First-principles data

Q: What does GW (G0W0 from PBE) give for Mg2SSe (space group P-4m2) (-1.6% uniaxial strain along [001])?
A: The computed band gap is 4.31 eV.

Q: What does LDA give for WMo3S6Se2 (space group Cm) (at 1.5 GPa) (remark: doubtful)?
A: The CBM effective mass is 0.49 m_0.

Q: What does LDA give for ZnSnO3 (space group R32, #155)?
A: The computed direct gap Eg,dir is 1.279 eV.
When ZnSnO3 (R-3) is measured, the optical gap is 3.7 eV (at an unstated temperature, by optical absorption).

Task: estimate the PBE+D3(BJ) result for WMoS2Te2 (space group P-6m2, #187).
Answer: ΔHf -0.55 eV/atom

Q: What does PET-MAD-S 1.6 (machine-learned potential) give for TlInN2 (space group P3m1, #156)?
A: The incompressibility is 117 GPa.

Task: estimate the PBE0@PBE result for La5YO9 (space group P3m1, #156) (+2.4% (0001) biaxial strain).
Answer: computed direct gap Eg,dir 6.488 eV

Task: estimate the MACE-MPA-0 (machine-learned potential) result for Zn2GaAl3O8 (space group Cm, #8).
Answer: incompressibility 181 GPa

Q: What does rev-vdW-DF2 give for TiSi3C4 (space group P3m1)?
A: The atomic volume is 11.1 Å3/atom.

Task: estimate the LDA result for CsCl-type PdMn (+3% (110) biaxial strain).
Answer: DOS near EF (about ±0.4 eV) 0.611 states/eV per atom, maximum local spin moment 3.827 μ_B, elastic strain energy 16.50 meV per atom and average in-plane stress (tensile positive) 6.380 GPa
Measurements on unstrained PdMn (P4/mmm) find an ordered moment of 4.4 μB (for Mn, neutron diffraction).

Task: estimate the RPBE result for Sr2PtSeO6 (space group I4/m) (on the lattice of Sr2PtTeO6) (remark: doubtful: the gap is so narrow that the bands may be crossed or inverted).
Answer: computed direct gap Eg,dir 0.079 eV

Q: What does HSE06 give for a free-standing 2D crystal of WMoS2Se2 (uniaxial Δa/a0 = +3.2% at fixed transverse dimensions, with a the shortest lattice vector)?
A: The CBM depth below vacuum is 4.12 eV.

Q: What does Stillinger-Weber (force field) give for Cd3ZnS4 (space group P-43m, #215) (remark: without LO-TO splitting)?
A: The top zone-centre optical mode is 417 cm-1.

Q: What does SevenNet-l3i5 (machine-learned potential) give for MgCuSnGeO6 (space group R3, #146) (remark: without LO-TO splitting)?
A: The top zone-centre optical mode is 599 cm-1.

Q: What does rev-vdW-DF2 give for IF3 (space group Cmc2_1, #36) (remark: doubtful)?
A: The atomic volume is 17.8 Å3/atom.

Task: estimate the GW (G0W0 from PBE) result for α-quartz BeF2 (+0.75% (0001) biaxial strain).
Answer: computed band gap 12.94 eV

Task: estimate the r2SCAN result for GaAlPSb (space group Pm, #6).
Answer: configurational energy (Pmm2 ordering taken as zero) -0.720 meV per atom

Task: estimate the PBE+D3 result for ilmenite CdSnO3 (space group R-3, #148) (remark: doubtful: it includes the strain energy of another functional's geometry).
Answer: ΔE relative to R32 -43.05 meV per atom

Q: What does PET-OMat-S (machine-learned potential) give for CoNiPAs (space group Pmm2, #25)?
A: The ΔHf is -0.35 eV/atom.

Q: What does PBE give for PdNiSi2 (space group Pmn2_1, #31) (-3% (100) biaxial strain)?
A: The longest Ni–neighbour distance in the first coordination sphere is 2.796 Å and the strain along the (100) plane normal is 4.154 %.

Q: What does PBE+D3(BJ) give for VSn2Se6 (space group P-3m1, #164) ([1-100]–[0001] shear strain: +3.38%)?
A: The DOS near EF (about ±0.2 eV) is 0.366 states/eV per atom, the spin polarization near the Fermi level is 68.99 %, the maximum local spin moment is 1.452 μ_B, the elastic strain energy is 0.928 meV per atom and the shear stress τ is 0.357 GPa.

Q: What does r2SCAN give for InAl3 (space group P-6m2, #187) (same cell size and shape as CdAl3) (remark: without LO-TO splitting)?
A: The top zone-centre optical mode is 342 cm-1.

Q: What does r2SCAN give for AlBN2 (space group Pmm2, #25) (pressure: 6 GPa)?
A: The harmonic average of the effective mass of holes over crystal directions is 1.202 m_0.

Task: estimate the PBE result for rhombohedral perovskite LaAlO3.
Answer: harmonic average of the effective mass of holes over crystal directions 1.636 m_0

Task: estimate the revTPSS result for IrCo3 (space group P-6m2) (-1% biaxial strain in the (0001) plane).
Answer: DOS near EF (about ±0.2 eV) 1.068 states/eV per atom, average Fermi velocity 2.963 10⁵ m/s, spin polarization near the Fermi level -18.50 % and maximum local spin moment 1.706 μ_B

Q: What does PBE give for CoFe2 (space group Fmmm, #69) (-2% (001) biaxial strain)?
A: The average Fermi velocity is 4.036 10⁵ m/s, the spin polarization near the Fermi level is -36.43 %, the maximum local spin moment is 2.548 μ_B, the elastic strain energy is 11.44 meV per atom and the average in-plane stress (tensile positive) is -8.362 GPa.

Task: estimate the r2SCAN result for HfTaPd2Si4 (space group Pm, #6) (+1% (100) biaxial strain).
Answer: longest Pd–neighbour distance in the first coordination sphere 2.898 Å and strain along the (100) plane normal -0.796 %

Task: estimate the PBEsol result for Sn3CGe2 (space group P3m1, #156).
Answer: min. optical phonon freq. at Γ (imag. as negative) 39.38 cm-1

Task: estimate the PBEsol result for HfZr2TiO8 (space group Pm) (+3.6% uniaxial strain along [100]).
Answer: CBM effective mass 1.11 m_0

Q: What does PET-OMat-S (machine-learned potential) give for TaSiC2 (space group P3m1)?
A: The ΔHf is 0.38 eV/atom.

Task: estimate the LDA result for a free-standing 2D crystal of NiSnO2Cl2 (uniaxially strained by -0.75% along a shortest lattice vector).
Answer: maximum local spin moment 1.460 μ_B and elastic strain energy 0.538 meV per atom

Q: What does PBEsol give for a free-standing 2D crystal of GeS2 (remark: without LO-TO splitting)?
A: The top zone-centre optical mode is 465 cm-1.

Q: What does r2SCAN give for K3MnCu2F9 (space group P4/mmm, #123)?
A: The maximum local spin moment is 4.440 μ_B.